DFT (PBE) run on rubidium hexafluoroplatinate(IV) (P-3m1, trigonal) finished: volume = 17.8 Å³/atom
MACE-MPA-0 (machine-learned potential) run on YLu₃Ni₄Sb₄ (P-43m, cubic), at p = 12 GPa finished: volume = 18.9 Å³/atom
DFT (PBEsol) run on RhNiAl₂ (P4/mmm, tetragonal) finished: volume = 12.5 Å³/atom
DFT (PBEsol) run on hexagonal neodymium sesquioxide finished: volume = 14.4 Å³/atom [observed: Nd2O3 (P321): volume = 15.35 Å³/atom (diffraction)]
DFT (PBE) run on Al2BAs3 (P3m1) (remark: doubtful) finished: volume = 20.4 Å³/atom
DFT (PBE) run on K₂ZrWO₆ (P4/mmm, tetragonal), at p = 3 GPa finished: volume = 13.4 Å³/atom
DFT (r2SCAN) run on cuprite-type disilver oxide finished: volume = 17.9 Å³/atom [observed: volume = 17.98 Å³/atom (diffraction)]
MACE-MPA-0 (machine-learned potential) run on MnSnBi (Fmmm, orthorhombic), biaxial ε_∥ = -1.5%, (010) plane finished: volume = 21.8 Å³/atom
DFT (LDA) run on Nb2W2SSe7 (P3m1) finished: volume = 19.9 Å³/atom
r2SCAN+SOC run on C15 MgZn₂ finished: volume = 16.0 Å³/atom [observed: MgZn2 (P63/mmc): volume = 16.23 Å³/atom (diffraction)]
DFT (PBEsol) run on zinc aluminum selenide (Fd-3m, cubic) finished: volume = 21.0 Å³/atom [observed: ZnAl2Se4 (I-4): volume = 23.58 Å³/atom (diffraction)]
DFT (r2SCAN) run on Ag₂PdO₂ (Immm, orthorhombic), at p = 4 GPa finished: volume = 13.2 Å³/atom [observed: Ag2PdO2 (Immm) at ambient pressure: volume = 13.56 Å³/atom (diffraction)]
DFT (LDA) run on Y₆AlGaN₈ (C2/m, monoclinic) finished: volume = 12.7 Å³/atom
DFT (PBEsol) run on PTaO₄ (Cmmm, orthorhombic) (remark: doubtful: it relaxed to a cell whose proportions differ from the given one's by over 8%) finished: volume = 9.6 Å³/atom
EAM (force field) run on PtAl₃ (Cmmm, orthorhombic) (remark: doubtful: it relaxed to a cell whose proportions differ from the given one's by over 8%) finished: volume = 15.4 Å³/atom
DFT (PBEsol) run on TlSe-type InTlTe₂ finished: volume = 31.5 Å³/atom [observed: volume = 32.28 Å³/atom (diffraction)]
DFT (r2SCAN) run on Ca₂LaCP (P4mm, tetragonal), biaxial ε_∥ = +0.75%, (001) plane finished: volume = 25.8 Å³/atom
DFT (r2SCAN) run on NiSnN2 (P3m1) finished: volume = 12.8 Å³/atom
EAM (force field) run on AgCu₂Ni (F-43m, cubic) finished: volume = 13.5 Å³/atom
rigid-ion Morse (force field) run on scandium orthoaluminate (R32, rhombohedral), biaxial ε_∥ = -0.75%, (11-20) plane finished: volume = 10.0 Å³/atom [observed: unstrained ScAlO3 (Pnma): volume = 9.30 Å³/atom (293 K, diffraction)]
rev-vdW-DF2 run on hafnium zirconate (I-4m2, tetragonal) finished: volume = 14.2 Å³/atom
CHGNet 0.3.0+D3(BJ) (machine-learned potential) run on LaBiAl₂O₆ (R32, rhombohedral), biaxial ε_∥ = -3%, (0001) plane finished: volume = 10.5 Å³/atom
DFT (PBE) run on Cd₅ZnS₆ (P3m1, trigonal), biaxial ε_∥ = -0.5%, (0001) plane finished: volume = 25.3 Å³/atom
DFT (r2SCAN) run on hcp Al (P63/mmc), -0.5% biaxial strain in the (0001) plane finished: volume = 15.8 Å³/atom [observed: unstrained Al (Fm-3m): volume = 16.41 Å³/atom (diffraction)]